Within BLYP, MnCo2Sn (P4/mmm) is found to have a net magnetization of 1.25 Bohr magnetons per atom. Measurements on MnCo2Sn (Fm-3m) find a saturation moment per atom of 1.27 μB (saturation magnetisation). Within DFT-LDA, CoSmSi (No. 129) is found to have a net magnetization of 1.98 Bohr magnetons per atom. Within DFT (PBEsol), Co3MoNb2Ti2 (No. 123) (4 + 4 superlattice) is found to have a net magnetization of 0.24 Bohr magnetons per atom. Within HSE06 hybrid DFT, SnAuU (No. 194) is found to have a net magnetization of 0.99 Bohr magnetons per atom.